Computed values

When Na2O4PbSi (No. 47) is calculated with r2SCAN (remark: doubtful: it includes the strain energy of another functional's geometry), the heat of formation is -1.59 eV/atom.
When Sr2TiSnO6 (P4/mmm) is calculated with PBEsol (remark: doubtful: it includes the strain energy of another functional's geometry), the heat of formation is -2.75 eV/atom.
We ran PBE on CuInK (No. 216) and found that its heat of formation is 0.33 eV/atom.
In experiments on AlN (wurtzite, P63mc), the formation enthalpy is -318.4 kJ/mol (300 K). When layered hexagonal aluminum nitride is calculated with PBEsol, the heat of formation is -1.43 eV/atom.
When HfO2 (monoclinic, P21/c) is measured, the formation enthalpy is -1140 kJ/mol (298 K). We ran SCAN on HfO2 (hafnium oxide) (No. 154) (remark: doubtful: it includes the strain energy of another functional's geometry) and found that its heat of formation is -3.53 eV/atom.
When AlIn2GaO6 (P-6m2) is calculated with MACE-MPA-0 (machine-learned potential), the heat of formation is -2.15 eV/atom.
When Co2Fe3Pd (No. 65) is calculated with revPBE (remark: doubtful: it includes the strain energy of another functional's geometry), the heat of formation is -0.01 eV/atom.
Experiment gives HfTiO4 (orthorhombic alpha-PbO2 type, disordered, Pbcn) a formation enthalpy of -2034 kJ/mol (powder, 298 K, oxide-melt solution calorimetry with tabulated oxide enthalpies). When HfTiO4 (hafnium titanate) (No. 113) is calculated with PBE, the heat of formation is -3.27 eV/atom.
We ran r2SCAN on Hf3N8Zr5 (No. 156) and found that its heat of formation is -1.96 eV/atom.
Measurements on ZnS (phase not stated) find a formation enthalpy of -48.5 kcal/mol (298 K). We ran PBE on 10H-zinc sulfide and found that its heat of formation is -0.92 eV/atom.
When La2Cr2SiO9 (C2/m) is calculated with PBE+U, the heat of formation is -3.02 eV/atom.
When Tl2InBr3 (Cmmm) is calculated with PBEsol, the heat of formation is -0.83 eV/atom.